First-principles data

compound & symmetry & system & experiment & functional & volume per atom [Å³/atom] \\
\hline
rhombohedral MgF2 & R-3m & spin-unpolarized & MgF2 (P42/mnm): volume 10.88 Å³/atom (diffraction) & PBE & 13.2 \\
A15 V3Ir & Pm-3n & - & volume 13.70 Å³/atom (diffraction) & r²SCAN & 13.4 \\
Ba2CuHgO4 & P4/mmm & - & - & r2SCAN+rVV10 & 17.9 \\
rhombohedral OsSBr9 & R3 & - & - & r2SCAN+rVV10 & 33.8 \\